DFT results

MACE-MPA-0 (machine-learned potential) run on PdNiGe2 (P4mm) (remark: without LO-TO splitting) finished: highest Γ-point phonon frequency = 212 1/cm
MACE-MPA-0 (machine-learned potential) run on hexagonal ZrNbN₂ (P6̄m2, hexagonal), -0.5% (0001) biaxial strain (remark: without LO-TO splitting) finished: highest Γ-point phonon frequency = 618 1/cm
r2SCAN+rVV10 run on Pb3BPO3 (P63/mmc) (remark: without LO-TO splitting) finished: highest Γ-point phonon frequency = 1198 1/cm
DFT (PBEsol) run on hcp Zn, -1% strain applied along the [0001] axis (remark: without LO-TO splitting) finished: highest Γ-point phonon frequency = 159 1/cm; vs experiment: unstrained Zn (hcp, P63/mmc): highest zone-centre phonon 4.57 THz (80 K, Γ3+ mode)
MACE-MPA-0 (machine-learned potential) run on trigonal Au₇GeSi (P3m1, trigonal) (remark: without LO-TO splitting) finished: highest Γ-point phonon frequency = 174 1/cm
DFT (PBEsol) run on rhombohedral Cu₃TeS₃Cl (R3m, rhombohedral), +2% (0001) biaxial strain (remark: without LO-TO splitting) finished: highest Γ-point phonon frequency = 334 1/cm; vs experiment: unstrained Cu3TeS3Cl (R3m): highest zone-centre phonon 359 cm⁻¹ (powder, Raman)
PET-MAD-S 1.6+D3(BJ) (machine-learned potential) run on perovskite CsCdF₃, [110] axis strained by +2%, remaining dimensions unchanged (remark: without LO-TO splitting) finished: highest Γ-point phonon frequency = 387 1/cm
PET-MAD-S 1.6+D3(BJ) (machine-learned potential) run on YSc2InN4 (I4/mmm) (remark: without LO-TO splitting) finished: highest Γ-point phonon frequency = 539 1/cm
DFT (PBE) run on Ge3Si (R3m), -2.4% biaxial strain in the (11-20) plane (remark: without LO-TO splitting) finished: highest Γ-point phonon frequency = 404 1/cm
MACE-MPA-0 (machine-learned potential) run on cubic KTaO₃ (Pm3̄m, cubic), +1.6% (111) biaxial strain (remark: without LO-TO splitting) finished: highest Γ-point phonon frequency = 473 1/cm; vs experiment: unstrained KTaO3 (cubic perovskite, Pm-3m): highest zone-centre phonon 838 cm⁻¹ (295 K, infrared reflectance)
GFN1-xTB (tight binding) run on trigonal InAl₂P₂As (P3m1, trigonal) (remark: without LO-TO splitting) finished: highest Γ-point phonon frequency = 377 1/cm
DFT (PBEsol) run on cubic ReNiBi (F4̄3m, cubic) (remark: doubtful: differences from other cells or methods may come from unequal k-meshes, smearings or other settings; without LO-TO splitting) finished: highest Γ-point phonon frequency = 197 1/cm